DFT results

When Ca4 Pd1 Zn1 [#123] is calculated with HSEsol, the density of states within about 0.2 eV of the Fermi level is 0.600 states/eV per atom.

When Hf6C [P-31m] is calculated with r2SCAN+SOC, the density of states within about 0.4 eV of the Fermi level is 0.699 states/eV per atom.

We ran DFT (PBEsol) on Bi1 La1 O6 Sc2 [#9] and found that its theoretical band gap is 3.3 eV.

When Ge1 Se6 Sn2 [#12] is calculated with hybrid DFT (HSE06), the theoretical band gap is 0.9 eV.

We ran r2SCAN0 on magnesium telluride (MgTe) [#160] (-0.5% isotropic strain within the (0001) plane) (remark: doubtful: the k-mesh, or the interpolation on it, may be too coarse) and found that its theoretical band gap is 4.3 eV. When unstrained MgTe (phase not stated) is measured, the band gap is 3.49 eV.

We ran PBEsol+SOC on Fe2 Y1 Zn1 [#160] and found that its density of states within about 0.2 eV of the Fermi level is 0.737 states/eV per atom, its largest spin moment on one atom is 1.424 μB and its largest orbital moment on one atom, in size is 0.019 μB.

When Hf1 Ni1 Pt1 Zn1 [#216] (+1% isotropic strain within the (111) plane) is calculated with DFT (r2SCAN), the density of states within about 0.2 eV of the Fermi level is 0.531 states/eV per atom, the mean Fermi velocity is 5.445 10⁵ m/s, the energy relative to the unstrained cell is 2.432 meV/atom and the mean in-plane stress, positive in tension is 2.574 GPa.

We ran GFN1-xTB (tight binding) on Al3 In2 P4 Sb1 [#160] (remark: without LO-TO splitting) and found that its top optical phonon is 455 cm⁻¹.

We ran rVV10 on ZrV2S2Se4 [C2] and found that its density is 4.883 g/cm³, its mean distance to the nearest neighbour is 2.474 Å, its lattice constant a is 6.053 Å, its lattice constant b is 10.75 Å, its lattice constant c is 5.991 Å and its β of the conventional cell is 90.69 °.

We ran DFT (r2SCAN) on Ga7 P2 Sb5 [#160] and found that its energy of formation is -0.2 eV per atom.

We ran DFT (r2SCAN) on Ta4GaAlC2 [P-6m2] and found that its energy of formation is -0.6 eV per atom.

When Au1 Si1 [#71] is calculated with r2SCAN+SOC, the volume is 18 Å³ per atom.

When BaSrS2O8 [R-3] (at 10 GPa) is calculated with DFT (PBEsol), the theoretical band gap is 6.6 eV.

We ran hybrid DFT (HSE06) on TiCuZnIn [F-43m] and found that its Poisson's ratio (Hill average) is 0.351, its longitudinal speed of sound in a polycrystal is 4.559 km/s, its transverse speed of sound in a polycrystal is 2.184 km/s and its elastic Debye temperature is 290.8 K.

We ran PBEsol+D3(BJ) on Bi1 Ga1 S4 [#65] (remark: without LO-TO splitting) and found that its top optical phonon is 310 cm⁻¹.

When Hg2 S1 Se2 Zn1 [#36] is calculated with PET-OMat-S (machine-learned potential), the shear modulus (Hill average) is 17.65 GPa, the Young's modulus (Hill average) is 47.24 GPa, the Poisson's ratio (Hill average) is 0.338, the longitudinal speed of sound in a polycrystal is 3.266 km/s, the transverse speed of sound in a polycrystal is 1.614 km/s and the elastic Debye temperature is 180.2 K.

We ran DFT (r2SCAN) on Mn1 Nb1 O6 V1 [#1] and found that its net moment is 0.6 μB per atom.

We ran DFT (PBEsol) on Hf1 Sc2 Zn6 [#191] and found that its energy of formation is -0.3 eV per atom.

We ran SevenNet-l3i5 (machine-learned potential) on Au2 Nb1 V3 [#2] and found that its volume is 16 Å³ per atom.

When Ba1 In2 O6 Sn1 [#146] is calculated with SevenNet-l3i5 (machine-learned potential), the energy of formation is -1.8 eV per atom.

When LAO (LaAlO3) [#74] is calculated with DFT (r2SCAN), the volume is 11 Å³ per atom. Experiment gives LaAlO3 (Pm-3m) a volume of 11.08 Å³/atom (diffraction).

When S5 Sn4 [#87] is calculated with r2SCAN+D3(BJ), the energy of formation is -0.5 eV per atom.

We ran GFN1-xTB (tight binding) on Al1 As2 In3 P2 [#156] (uniaxial strain ε = -1.5% along [1-100]) and found that its energy relative to the unstrained cell is 1.023 meV/atom and its uniaxial stress, positive in tension is -0.843 GPa.

We ran DFT (r2SCAN) on In3 Pd1 Sr2 [#8] and found that its resistivity at 300 K is 30 μΩ cm.